First-principles data

## TaFeLaBaO6 (I-4, #82), uniaxial strain ∥ [100]: -2.4%
PBEsol results
volume: 13 Å³/atom

## In2Cu4Au3 (C2/m, #12)
vdW-DF3-opt2 results
volume: 16 Å³/atom

## Al2Ti4CN (P-31m, #162), pressurized to 5 GPa
PBEsol results
volume: 13 Å³/atom

## YLuCl2Br4 (C2), +0.75% biaxial strain in the (001) plane
HSE06+D3 results
volume: 35 Å³/atom

## C2H4N2O2 (P2_1/c, #14), pressurized to 3 GPa
rVV10 results
volume: 8 Å³/atom
experimental value: C2H4N2O2 (P21/c) at ambient pressure: volume 8.97 Å³/atom (100 K, diffraction)

## W4BC (P2/c, #13), +0.75% isotropic strain within the (100) plane
r2SCAN results
volume: 13 Å³/atom

## Mo4V3 (R-3, #148)
r2SCAN results
volume: 15 Å³/atom

## Pt7Fe2 (Fmmm, #69)
r2SCAN results
volume: 15 Å³/atom